Computed values

With PET-OMat-S+D3(BJ) (machine-learned potential), we obtain for TaYBr2Cl6 (space group P1, no. 1) a Voigt–Reuss–Hill shear modulus of 4.78 GPa, a polycrystalline Young's modulus (Hill) of 12.53 GPa, a highest Γ-point phonon frequency of the simulation cell of 400.2 cm⁻¹, an enthalpy of mixing ΔH_mix from the P2 end members YTaCl8 and YTaBr8 of 1.829 meV atom⁻¹ and a ν (Hill average) of 0.311.
With PET-OMat-S (machine-learned potential), we obtain for ordered HfSnTe0.5S1.5Se2 (space group P1, no. 1) a Voigt–Reuss–Hill shear modulus of 5.51 GPa, a polycrystalline Young's modulus (Hill) of 13.60 GPa, a highest Γ-point phonon frequency of the simulation cell of 350.3 cm⁻¹, an enthalpy of mixing ΔH_mix from the C2 end members HfSnS2Se2 and HfSnTe2Se2 of 3.886 meV atom⁻¹, a ν (Hill average) of 0.234 and a polycrystalline longitudinal elastic wave velocity v_l of 1.866 km/s.
Calculations on WGeSi (space group I4mm, no. 107) with PET-OMat-S (machine-learned potential) yield a Voigt–Reuss–Hill shear modulus of 139.0 GPa, a polycrystalline Young's modulus (Hill) of 335.0 GPa, an elastic constant C11 of 328.0 GPa, an elastic constant C12 of 137.4 GPa, an elastic constant C13 of 91.40 GPa and an elastic constant C33 of 410.2 GPa.
Calculations on Au4AgSr (space group Cmmm, no. 65) with PET-OMAD-S (machine-learned potential) yield a Voigt–Reuss–Hill shear modulus of 32.56 GPa, a polycrystalline Young's modulus (Hill) of 88.14 GPa, a highest Γ-point phonon frequency of the simulation cell of 190.8 cm⁻¹, an enthalpy of mixing ΔH_mix from the P6/mmm end members SrAg5 and SrAu5 of -22.56 meV atom⁻¹, a ν (Hill average) of 0.353 and a polycrystalline longitudinal elastic wave velocity v_l of 3.301 km/s.
Calculations on ordered PdTe0.5Se1.5 (space group P2_1, no. 4) with SevenNet-l3i5 (machine-learned potential) yield a Voigt–Reuss–Hill shear modulus of 8.43 GPa, a polycrystalline Young's modulus (Hill) of 22.31 GPa, a ν (Hill average) of 0.323, a polycrystalline longitudinal elastic wave velocity v_l of 2.245 km/s, a v_t (polycrystal) of 1.148 km/s and a Debye temperature Θ_D from the average sound velocity of 131.0 K.
Calculations on Fe2SeTe (space group P-6m2) with PET-OMat-S (machine-learned potential) yield a Voigt–Reuss–Hill shear modulus of 16.45 GPa, a polycrystalline Young's modulus (Hill) of 45.22 GPa, an elastic constant C11 of 110.8 GPa, an elastic constant C12 of 76.02 GPa, an elastic constant C13 of 39.93 GPa and an elastic constant C33 of 60.04 GPa.
Calculations on Ag2InGaTe4 (space group I-4) with r2SCAN yield a Voigt–Reuss–Hill shear modulus of 15.78 GPa, a polycrystalline Young's modulus (Hill) of 42.26 GPa, an enthalpy of mixing ΔH_mix from the I-42d end members AgInTe2 and AgGaTe2 of 1.568 meV atom⁻¹, a ν (Hill average) of 0.339, a polycrystalline longitudinal elastic wave velocity v_l of 3.331 km/s and a v_t (polycrystal) of 1.644 km/s.
Calculations on Ti5C2N3 (space group C2/m, no. 12) with GFN1-xTB (tight binding) yield a Voigt–Reuss–Hill shear modulus of 119.7 GPa, a polycrystalline Young's modulus (Hill) of 309.8 GPa and a ν (Hill average) of 0.294. When Ti5C2N3 (alloy, Fm-3m) is measured, the Young's modulus is 459 GPa (298 K, sound velocity) and the Poisson's ratio is 0.212 (298 K, sound velocity). When TiC0.40N0.60 (rocksalt (B1), Fm-3m) is measured, the shear modulus is 200 GPa (ceramic, 300 K, surface Brillouin scattering).